Calculated properties

According to PBEsol+D3(BJ), rhombohedral elemental phosphorus in R-3m (at p = 4 GPa) has a mean atomic volume of 16.2 A^3/atom. Experiment gives P (Cmce) at ambient pressure a volume of 19.03 Å³/atom (293 K, diffraction).
According to GGA-PBEsol, HP-Bi2O3 in P31c (-1.6% biaxial strain in the (10-10) plane) (remark: without LO-TO splitting) has a highest Γ-point phonon frequency of 541 cm^-1.